Simulation summary

Compound; Space group; Case; measured; Theory; Result
CaMg4Y; F-43m; -; -; PBE+U; volume 27.0 Å³ per atom
WP (tungsten phosphide); P-6m2; at 10 GPa; WP (Pnma) at ambient pressure: volume 14.39 Å³/atom (diffraction); GGA-PBE; volume 14.1 Å³ per atom
Li2S (lithium sulfide); P6_3/mmc; -; -; HSE06+D4; theoretical band gap 4.63 eV
příbramite (copper antimony diselenide); Pnma; (010) biaxial strain, ε = -2%; -; PET-OMAD-S (machine-learned potential); volume 22.6 Å³ per atom
N6Nb5Ta; Imm2; -3% uniaxial deformation along [001]; -; SevenNet-0 (machine-learned potential); "energy relative to the unstrained cell 11.58 meV/atom; uniaxial stress, positive in tension -11.09 GPa"
MoIr; P-3m1; -; -; MACE-MPA-0 (machine-learned potential); energy of formation -0.06 eV per atom
NbS4Se4Sn3; Pm; -; -; LDA; energy of formation -0.43 eV per atom
AlIn2P2Sb; Imm2; -; -; PET-OMAD-S (machine-learned potential); volume 26.4 Å³ per atom